DFT results

Calculations on ZnBe3Se4 in P-43m with hybrid DFT (HSE06) yield a calculated smallest direct gap of 3.56 eV and a calculated E_g^SOC of 3.41 eV.
Calculations on wurtsalt ZnZrN₂ with hybrid DFT (HSE06) yield a calculated smallest direct gap of 3.92 eV.
With HSE06+D3, we obtain for rhombohedral SbSiTe₃ in R3̄, No. 148 a calculated smallest direct gap of 0.71 eV, a D_calc of 5.94 g/cc and an energy above the lowest-energy combination of other phases of -22 meV/atom. Experiment gives it a band gap of 0.6 eV (powder, optical absorption edge).
Calculations on tetragonal La₂MoO₆ in I4₁/acd, No. 142 with hybrid DFT (HSE06) yield a calculated smallest direct gap of 4.14 eV. Experiment gives it an optical gap of 3.65 eV (at an unstated temperature, by reflection spectroscopy, on a powder).
With hybrid DFT (HSE06), we obtain for tetragonal GaTiTaO₆ in P4₂nm, No. 102 a calculated smallest direct gap of 3.56 eV, a calculated E_g^SOC of 3.56 eV, a D_calc of 6.84 g/cc and an energy above the lowest-energy combination of other phases of 34 meV/atom.
Calculations on zircon gadolinium orthovanadate with hybrid DFT (HSE06) yield a calculated smallest direct gap of 4.52 eV and a calculated E_g^SOC of 4.52 eV.
Calculations on orthorhombic BaLaAlO₄ in P2₁2₁2₁, No. 19 with hybrid DFT (HSE06) yield a calculated smallest direct gap of 6.09 eV, a calculated E_g^SOC of 6.07 eV, a D_calc of 5.86 g/cc and an energy above the lowest-energy combination of other phases of -2 meV/atom.
With HSEsol, we obtain for wurtzite ZnTe in P63mc a calculated smallest direct gap of 2.26 eV, a calculated E_g^SOC of 1.94 eV, a D_calc of 5.72 g/cc and an energy above the lowest-energy combination of other phases of 5 meV/atom. In experiments on ZnTe (P63mc), the band gap is 2.3 eV (nanostructure, micro-photoluminescence of single nanowires at room temperature). In experiments on ZnTe (zincblende, F-43m), the density is 5.636 g/cm³.
With hybrid DFT (HSE06), we obtain for orthorhombic Mg₂TeO₅ in Cmcm, No. 63 a calculated smallest direct gap of 4.31 eV, a D_calc of 4.38 g/cc and an energy above the lowest-energy combination of other phases of 32 meV/atom.
With hybrid DFT (HSE06), we obtain for Gd3Al5O12 in Ia-3d a calculated smallest direct gap of 5.99 eV and a calculated E_g^SOC of 5.97 eV. Measurements on it find an optical gap of 5.87 eV (garnet, UV/vis absorption).
Calculations on tetragonal BeAl₂SiN₄ in I4̄, No. 82 with hybrid DFT (HSE06) yield a calculated smallest direct gap of 4.68 eV and a D_calc of 3.28 g/cc.
Calculations on cubic HfNb₂O₇ in Pa3̄, No. 205 with hybrid DFT (HSE06) yield a calculated smallest direct gap of 5.39 eV, a D_calc of 4.06 g/cc and an energy above the lowest-energy combination of other phases of 31 meV/atom.
With hybrid DFT (HSE06), we obtain for diindium pentatelluride(I) a calculated smallest direct gap of 1.64 eV.
With hybrid DFT (HSE06), we obtain for monoclinic In₂AlN₃ in Cm, No. 8 a calculated smallest direct gap of 1.62 eV.
Calculations on orthorhombic SiTeS in Ima2, No. 46 with HSE06+D3 yield a calculated smallest direct gap of 1.59 eV, a D_calc of 3.69 g/cc and an energy above the lowest-energy combination of other phases of 66 meV/atom.
Calculations on rhombohedral LiRhS₂ in R3̄m, No. 166 with hybrid DFT (HSE06) yield a calculated smallest direct gap of 2.23 eV.
Calculations on BaFeTeO6 in C2 with hybrid DFT (HSE06) yield a calculated smallest direct gap of 2.16 eV.
Calculations on orthorhombic Sr(OH)₂ (strontium dihydroxide) in Pnma, No. 62 with HSE06+D3 yield a calculated smallest direct gap of 6.25 eV, a D_calc of 3.59 g/cc and an energy above the lowest-energy combination of other phases of -53 meV/atom.
Calculations on orthorhombic Rb₂SiAs₂ in Ibam, No. 72 with hybrid DFT (HSE06) yield a calculated smallest direct gap of 2.18 eV.
With hybrid DFT (HSE06), we obtain for triclinic ScSeS in P1̄, No. 2 a calculated smallest direct gap of 1.86 eV.
Calculations on Ca3Ga3TaSi2O14 in P321 with hybrid DFT (HSE06) yield a calculated smallest direct gap of 5.98 eV and a calculated E_g^SOC of 5.87 eV.
Calculations on hexagonal lanthanum oxysulphide with hybrid DFT (HSE06) yield a calculated smallest direct gap of 4.45 eV.
With hybrid DFT (HSE06), we obtain for monoclinic Ge₂WO₅ in P2₁/c, No. 14 a calculated smallest direct gap of 3.24 eV.
Calculations on RaMnPF in P4/nmm with hybrid DFT (HSE06) yield a calculated smallest direct gap of 2.01 eV.